Computed values

SevenNet-0 (machine-learned potential) run on Sc2CS (space group R3m, no. 160), (0001)-plane biaxial strain: +2% finished: E(ε) − E(0) = 8.912 meV per atom, mean biaxial stress (tension positive) = 4.541 GPa
r2SCAN+rVV10 run on NiRh2Ge (space group P4/mmm, no. 123) finished: formation energy = -0.27 eV per atom
HSE run on TiPd (space group P4/nmm) finished: N(E) within ~0.2 eV of EF = 0.550 states/eV per atom
GGA-PBEsol run on WRbCs2O3F3 (space group R3, no. 146) finished: effective mass of electrons = 2.98 m_e
LDA+SOC run on TaHfN2 (space group P-3m1, no. 164) finished: N(E) within ~0.2 eV of EF = 0.423 states/eV per atom, average electron speed at the Fermi level = 4.736 10⁵ m/s
r²SCAN run on Cs2SCl4IBr (space group I4mm, no. 107) finished: mean atomic volume = 33.1 Å³/atom
PET-OMAD-S (machine-learned potential) run on ordered Cd0.5Zn0.5Se (space group Pmc2_1, no. 26) finished: formation energy = -0.61 eV per atom
GGA-PBEsol run on GaZr2C (space group R-3m, no. 166) finished: mean atomic volume = 16.5 Å³/atom
AM05 run on RbKNaTaSe4 (space group I-4) finished: hole eff. mass (directional harmonic avg.) = 1.432 m_e, highest zone-center phonon frequency of the computed cell = 273.5 cm⁻¹
optPBE-vdW run on Zn3Ni2Ti3 (space group P-62m, no. 189) finished: formation energy = -0.31 eV per atom
r²SCAN run on ordered Mg0.4Hg0.6S0.8Te0.2 (space group R3m, no. 160) finished: D_calc = 5.632 g cm⁻³, mean distance to the closest neighbouring atom = 2.551 Å, a = 4.228 Å, c lattice constant = 51.77 Å, mean Hg-site bond distance (CN = 4) = 2.577 Å
SG4 run on Rb2I2BrCl3 (space group R3m) finished: formation energy = -1.08 eV per atom
optB88-vdW run on Ca2LiNTe (space group P4/mmm, no. 123) (remark: without LO-TO splitting) finished: maximum zone-center phonon frequency (no LO-TO splitting) = 388 cm⁻¹
GGA-PBEsol run on MoW3O12 (space group Pm) (remark: doubtful: the cell and its end members may not have kept one structure) finished: ΔH_mix relative to WO3 (Pbcm) and MoO3 (Pbcm) = 2.003 meV per atom
PET-MAD-S 1.6 (machine-learned potential) run on SrSe (space group R3m, no. 160) finished: mean atomic volume = 31.0 Å³/atom; vs observed: SrSe (Fm-3m): volume = 30.23 Å³/atom (diffraction)
GGA-PBEsol run on InCsS2 (space group I4/mcm, no. 140) finished: mean atomic volume = 29.1 Å³/atom